Calculated properties

Measurements on unstrained GeO2 (P42/mnm) find a volume of 9.23 Å³/atom (diffraction). According to PBEsol, alpha-PbO2-type GeO2 (-3% biaxial strain in the (010) plane) has a volume of 9 Å³ per atom.
At the PBEsol level, Ni7Pb (P-6m2, no. 187) shows a volume of 12 Å³ per atom.
At the r2SCAN level, Rb2AgCrI6 (P-3m1, no. 164) (spins alternating (10-11) planes) shows a volume of 40 Å³ per atom.
At the HSE06 level, Cs2LiTiCl6 (P-3m1, no. 164) shows a volume of 29 Å³ per atom.
At the LDA level, In2AlN3 (P3m1) shows a volume of 14 Å³ per atom.
Experiment gives AgInSe2 (I-42d) a volume of 27.27 Å³/atom (diffraction). At the r2SCAN level, CuAu-ordered AgInSe2 shows a volume of 28 Å³ per atom.
According to r2SCAN, Cs2AuBi (Cmcm, no. 63) (-1.5% biaxial strain in the (001) plane) has a volume of 44 Å³ per atom.
At the BEEF-vdW level, CaPd4O8 (R-3m) (-3% biaxial strain in the (0001) plane) shows a volume of 14 Å³ per atom.
At the CHGNet 0.3.0 (machine-learned potential) level, W2Mo (Cmcm, no. 63) (+1.6% biaxial strain in the (001) plane) shows a volume of 16 Å³ per atom.
At the PET-OMAD-S (machine-learned potential) level, Pb5S2SeTe2 (I4mm, no. 107) shows a volume of 30 Å³ per atom.
According to PBEsol, Mg5Sc3 (Cmmm, no. 65) has a volume of 22 Å³ per atom.
According to r2SCAN, IrCu11 (P-62m) (+3% biaxial strain in the (11-20) plane) has a volume of 12 Å³ per atom.